Simulation summary

Ba2CrSbO6 in Fm-3m | DFT-HSE06 | volume: 13.0 Å³ per atom
Rh1 Y1 Zn1 in Cmcm | BEEF-vdW | volume: 19.4 Å³ per atom
BaSrPBr in R3m | r2SCAN+D3(BJ)-ATM | volume: 34.1 Å³ per atom
I6 Mg2 V1 in P$\bar{3}$1m | vdW-DF2 | volume: 37.0 Å³ per atom
Pb3S2Se in Immm | DFT-r2SCAN | volume: 27.6 Å³ per atom
MAX-phase Nb$_{2}$GaC, (0001) in-plane biaxial strain of +0.75% | MACE-MPA-0 (machine-learned potential) | volume: 14.9 Å³ per atom
As1 Nb1 Si1 in P4/nmm, (110) in-plane biaxial strain of -1% | HSE03 | volume: 15.7 Å³ per atom [expt.: unstrained As1 Nb1 Si1 (P4/nmm): volume 16.04 Å³/atom (diffraction)]
As2 Cr3 O2 Sr2 in I$\bar{4}$m2, P = 12 GPa | mBEEF | volume: 15.1 Å³ per atom
Lu3Ru2In in P4/mmm | PET-MAD-S 1.6 (machine-learned potential) | volume: 20.1 Å³ per atom
Bi1 I6 In1 K2 in R$\bar{3}$ | DFT-r2SCAN | volume: 47.6 Å³ per atom
wurtzite BeO | WC | volume: 6.9 Å³ per atom [expt.: volume 6.90 Å³/atom (diffraction)]
Pb3 S4 Se1 Sn2 in R3m, (0001) in-plane biaxial strain of +1.6% | DFT (LDA) | volume: 24.7 Å³ per atom